Computed values

When BaSiF6 (R-3m) is calculated with HISS, the calculated smallest direct gap is 11.45 eV. We ran RS-DDH on cubic YAlF6 (Fm-3m) and found that its calculated smallest direct gap is 12.80 eV. When monoclinic MgV2O6 (C2/m) (ε_[100] = -1.2%, uniaxial) is calculated with GW (G₀W₀@HSE06) (remark: doubtful: a label or description may not fit the structure that was computed), the calculated smallest direct gap is 5.408 eV. When orthorhombic BTe (Fmm2) is calculated with DD-r²SCANH, the calculated smallest direct gap is 3.284 eV. In experiments on C (Fd-3m), the smallest direct gap is 7.3 eV (diamond, 298 K). We ran HSE06 hybrid DFT on cubic diamond (C) and found that its calculated smallest direct gap is 7.005 eV. Experimentally, YZnAsO (P4/nmm) has a band gap of 1.9 eV (optical). When tetragonal YZnAsO (P4/nmm) is calculated with M06-HF, the calculated smallest direct gap is 6.222 eV. We ran r2SCAN meta-GGA on orthorhombic MgHgS2 (Pmc2_1) and found that its calculated smallest direct gap is 1.626 eV. We ran r2SCAN meta-GGA on Cd4SSe3 (Pm) (+0.8% biaxial strain in the (001) plane) and found that its calculated smallest direct gap is 1.127 eV. We ran HSE06 hybrid DFT on rhombohedral In5Ga2P3As4 (R3m) and found that its calculated smallest direct gap is 0.456 eV and its hole mass (harmonic mean over directions) is 0.130 m_e. When rhombohedral Rb5CuSb2 (R-3m) (at the lattice parameters of K5CuSb2) is calculated with HSE06 hybrid DFT, the calculated smallest direct gap is 1.990 eV. We ran r²SCAN0 on rhombohedral SrB2PtO6 (R-3) ((11-20)-plane biaxial strain: +2%) and found that its calculated smallest direct gap is 5.169 eV. In the lab, GaP (P63mc) shows a band gap of 2.19 eV (nanostructure, film, 10 K, photoluminescence excitation). When hexagonal GaP ((11-20) plane strained biaxially by +1.5%, remaining dimensions unchanged) is calculated with HSE06 hybrid DFT, the calculated smallest direct gap is 2.128 eV.